First-principles data

| compound | symmetry | theory | atomic volume [Å³/atom] | experiment |
|---|---|---|---|---|
| InAgGeSe₄ | I4̄, No. 82 | r2SCAN+rVV10 | 27 | - |
| technetium trioxide fluoride (TcO₃F) | P4̄2₁m, No. 113 | r2SCAN+rVV10 | 13 | TcO3F (P21/c): volume = 13.40 Å³/atom (158 K, diffraction) |
| CaGeP₂S₆ | P2₁, No. 4 | r2SCAN+rVV10 | 22 | - |
| Ag₃Na₂CsP₂ | R3̄m, No. 166 | optB86b-vdW | 24 | - |
| Rh₄Ti₃ | R3̄, No. 148 | r2SCAN | 15 | - |
| RhSrGe₃ | I4mm, No. 107 | r2SCAN | 20 | - |
| SrSb₃ | Pm3̄m, No. 221 | PBEsol | 28 | - |
| CaSrO₂ | R3̄m, No. 166 | r2SCAN+rVV10 | 15 | - |
| IrCuRb₂F₆ | Fm3̄m, No. 225 | r2SCAN+rVV10 | 14 | - |
| Zr2BCl | P63/mmc | PBEsol | 16 | - |
| Tc₃ReLu₂ | P6₃/mmc, No. 194 | r2SCAN | 18 | - |
| Ba₂Na₁₀O₇ | P3̄m1, No. 164 | r2SCAN+rVV10 | 15 | - |
| MgBeI4 | I-4 | LDA | 34 | - |
| ZrCuLiS₃ | Cm, No. 8 | r2SCAN+rVV10 | 18 | - |
| AgK₃Se₂ | R3̄c, No. 167 | r2SCAN+rVV10 | 34 | - |
| Tl₃BH₄Cl₂ | P3m1, No. 156 | vdW-DF-cx | 20 | - |